Q: What does GFN1-xTB (tight binding) give for C1 Ge3 Si3 Sn1 in Cm (under biaxial strain of -1.5% in the (010) plane)?
A: The V/N is 20 Å3/atom.

Measurements on MgSiO3 (Pnma) find a volume of 8.13 Å³/atom (diffraction).
Task: estimate the rigid-ion Morse (force field) result for magnesium metasilicate perovskite.
Answer: V/N 9 Å3/atom